Computed values

When AgAuTe₄ (P2/c) is calculated with HSE06, the volume per atom is 29.5 Å³ per atom. Experimentally, AgAuTe4 (P2/c) has a volume of 27.76 Å³/atom (diffraction). We ran r²SCAN on zircon-type LuO₄P (I4₁/amd) and found that its volume per atom is 11.5 Å³ per atom. Experimentally, it has a volume of 11.40 Å³/atom (diffraction). We ran vdW-DF2 on Cu and found that its volume per atom is 13.2 Å³ per atom. In the lab, it shows a volume of 11.81 Å³/atom (diffraction). When GaF3 (R-3c) is calculated with B3LYP, the volume per atom is 12.6 Å³ per atom. As measured, it has a volume of 11.77 Å³/atom (293 K, diffraction). When Ru is calculated with optB88-vdW, the volume per atom is 13.8 Å³ per atom. As measured, it has a volume of 13.55 Å³/atom (diffraction). When Heusler MnRu₂Si is calculated with PBE0, the volume per atom is 12.8 Å³ per atom. We ran LDA on B₆Ca₁₀Ge₁₆O₅₁ (Pba2) and found that its volume per atom is 10.9 Å³ per atom. When L12 HfRh₃ is calculated with r²SCAN+rVV10, the volume per atom is 14.9 Å³ per atom. When HfRh3 (Pm-3m) is measured, the volume is 14.96 Å³/atom (diffraction). We ran MS2 on zinc-blende BP (F-43m) and found that its volume per atom is 11.6 Å³ per atom. Experimentally, it has a volume of 11.77 Å³/atom (diffraction). We ran r²SCAN0 on Na3Li(SO4)2·6H2O (R3c) and found that its volume per atom is 9.4 Å³ per atom. When Na₂S₆Sn₂Zn (Fdd2) is calculated with vdW-DF2, the volume per atom is 27.6 Å³ per atom. Measurements on it find a volume of 25.28 Å³/atom (293 K, diffraction). When Cu2O(SO4) (C2/m) is calculated with PET-OMat (a learned potential that was trained on PBE), at its own relaxed structure and not DFT's, the volume per atom is 12.5 Å³ per atom. Measurements on it find a volume of 11.94 Å³/atom (diffraction). When perovskite GdO₃Sc is calculated with r²SCANh, the volume per atom is 12.5 Å³ per atom. Experiment gives GdO3Sc (Pnma) a volume of 12.47 Å³/atom (diffraction). When olivine-type LiNiO₄P is calculated with PBE+D3 (remark: D3 may have made this false), the volume per atom is 9.8 Å³ per atom. Experimentally, it has a volume of 9.81 Å³/atom (diffraction). We ran optB86b-vdW on S₃TaTl (Pnma) and found that its volume per atom is 23.0 Å³ per atom. Experiment gives it a volume of 22.97 Å³/atom (diffraction). We ran GGA-PBE on tetragonal CsAuBr3 perovskite (I4/mmm) and found that its volume per atom is 37.1 Å³ per atom. We ran rVV10 on mullite-type BiMn₂O₅ and found that its volume per atom is 11.9 Å³ per atom. Experimentally, it has a volume of 11.59 Å³/atom (diffraction). We ran MACE-MPA-0 (a learned potential that was trained on PBE), at its own relaxed structure and not DFT's on delta-TaN (Fm-3m) and found that its volume per atom is 11.0 Å³ per atom. Measurements on TaN (P6/mmm) find a volume of 11.28 Å³/atom (diffraction). When As₂Zn₃ (P4₂/nmc) is calculated with GGA-PBE, the volume per atom is 21.1 Å³ per atom. As measured, it has a volume of 20.33 Å³/atom (diffraction). When chalcopyrite P₂SnZn (I-42d) is calculated with r²SCAN, at 300 K with vibrations, the volume per atom is 22.8 Å³ per atom. We ran MS2 on antifluorite Li₂O and found that its volume per atom is 7.9 Å³ per atom. Experiment gives it a volume of 8.19 Å³/atom (diffraction). When AgCl₆Cs₂Sb double perovskite (Fm-3m) is calculated with B3LYP, the volume per atom is 33.2 Å³ per atom. As measured, it has a volume of 30.32 Å³/atom (213 K, diffraction). We ran vdW-DF2 on GaHfPd₂ (Fm-3m) and found that its volume per atom is 18.0 Å³ per atom. When Na7Co2O6 (C2/c) is calculated with revPBE+D3, the volume per atom is 14.0 Å³ per atom. Experimentally, it has a volume of 14.47 Å³/atom (diffraction).